Simulation summary

Hg5S4Te (space group I-4m2) by Stillinger-Weber (force field) => Hill shear modulus 20.15 GPa, Hill-averaged Young's modulus 54.49 GPa, c11 86.80 GPa, c12 43.36 GPa, c13 52.56 GPa, c33 83.12 GPa
SnSi7 (space group P-43m) by PET-OMat-S (machine-learned potential) => Hill shear modulus 50.79 GPa, Hill-averaged Young's modulus 125.3 GPa, c11 128.8 GPa, c12 53.19 GPa, c44 61.92 GPa, Poisson's ratio (Voigt–Reuss–Hill average) 0.234
TaNb4C5 (space group P-6m2) by PET-OMAD-S (machine-learned potential) => Hill shear modulus 114.8 GPa, Hill-averaged Young's modulus 300.5 GPa, c11 428.3 GPa, c12 148.7 GPa, c13 158.2 GPa, c33 606.7 GPa
Ga4InP3As2 (space group Cm, #8) by PET-OMAD-S (machine-learned potential) => Hill shear modulus 37.10 GPa, Hill-averaged Young's modulus 94.37 GPa, Poisson's ratio (Voigt–Reuss–Hill average) 0.272, empirically estimated Vickers hardness 5.601 GPa, aggregate compressional wave velocity VP 4.976 km/s, aggregate shear-wave velocity VS 2.785 km/s
TiAs (space group Fm-3m, #225) by PET-MAD-S 1.6 (machine-learned potential) => Hill shear modulus 71.97 GPa, Hill-averaged Young's modulus 177.4 GPa, c11 266.5 GPa, c12 32.46 GPa, c44 51.42 GPa, Poisson's ratio (Voigt–Reuss–Hill average) 0.232
SrZrO3 (space group Pm-3m, #221), at 5 GPa by BLYP => Hill shear modulus 92.36 GPa, Hill-averaged Young's modulus 233.9 GPa, c11 335.0 GPa, c12 82.78 GPa, c44 74.83 GPa; vs experiment: SrZrO3 (perovskite, Pnma) at ambient pressure: Young's modulus = 170 GPa
InAuSb2 (space group P3m1, #156) by PET-MAD-S 1.6 (machine-learned potential) => Hill shear modulus 6.69 GPa, Hill-averaged Young's modulus 19.21 GPa, c11 57.54 GPa, c12 43.68 GPa, c13 47.59 GPa, c33 67.17 GPa
NaSr2CBr (space group P4mm, #99) by PET-MAD-S 1.6 (machine-learned potential) => Hill shear modulus 13.90 GPa, Hill-averaged Young's modulus 34.04 GPa, c11 62.85 GPa, c12 17.06 GPa, c13 1.25 GPa, c33 34.36 GPa
W by GFN1-xTB (tight binding) => Hill shear modulus 145.0 GPa, Hill-averaged Young's modulus 372.2 GPa, c11 434.2 GPa, c12 211.5 GPa, c44 173.1 GPa, Poisson's ratio (Voigt–Reuss–Hill average) 0.283; vs experiment: shear modulus = 161 GPa (polycrystal, 293 K), Young's modulus = 410 GPa (wire), C11 = 501 GPa (cubic, single crystal, 293 K), C12 = 198 GPa (bcc, single crystal, 298 K), C44 = 152 GPa (cubic, single crystal), Poisson's ratio = 0.28 (polycrystal, 295 K)
MoNi (space group P4/mmm, #123) by MACE-MPA-0 (machine-learned potential) => Hill shear modulus 79.04 GPa, Hill-averaged Young's modulus 213.6 GPa, c11 365.4 GPa, c12 171.2 GPa, c13 181.5 GPa, c33 353.2 GPa
Zn2GeSiN4 (space group Pc, #7) by PET-MAD-S 1.6 (machine-learned potential) => Hill shear modulus 112.2 GPa, Hill-averaged Young's modulus 281.3 GPa
ScInAl2N4 (space group P2/m, #10) by PET-OMAD-S (machine-learned potential) => Hill shear modulus 140.2 GPa, Hill-averaged Young's modulus 346.5 GPa, Poisson's ratio (Voigt–Reuss–Hill average) 0.236, aggregate compressional wave velocity VP 8.534 km/s, aggregate shear-wave velocity VS 5.015 km/s, θD^el 766.9 K
zincblende ScN (space group F-43m, #216) by SevenNet-l3i5 (machine-learned potential) => Hill shear modulus 46.01 GPa, Hill-averaged Young's modulus 125.0 GPa, E − E_rocksalt 304.0 meV/atom, Poisson's ratio (Voigt–Reuss–Hill average) 0.358, aggregate compressional wave velocity VP 7.895 km/s, aggregate shear-wave velocity VS 3.712 km/s
ThFe4Al8 (space group I4/mmm, #139) by MACE-MPA-0 (machine-learned potential) => Hill shear modulus 74.77 GPa, Hill-averaged Young's modulus 185.0 GPa, c11 251.6 GPa, c12 26.66 GPa, c13 56.63 GPa, c33 276.1 GPa
Zn2PCl (space group P-6m2, #187) by SevenNet-l3i5 (machine-learned potential) => Hill shear modulus 13.24 GPa, Hill-averaged Young's modulus 36.66 GPa, c11 66.91 GPa, c12 53.13 GPa, c13 41.03 GPa, c33 71.86 GPa
Ag by EAM (force field) => Hill shear modulus 29.86 GPa, Hill-averaged Young's modulus 81.77 GPa, c11 124.8 GPa, c12 93.83 GPa, c44 46.28 GPa; vs experiment: shear modulus = 28 GPa (single crystal), Young's modulus = 80 GPa (fcc, 293 K), C11 = 122.2 GPa (single crystal), C12 = 89.7 GPa (single crystal, 293 K, isothermal), C44 = 46 GPa (cubic, single crystal, 298 K)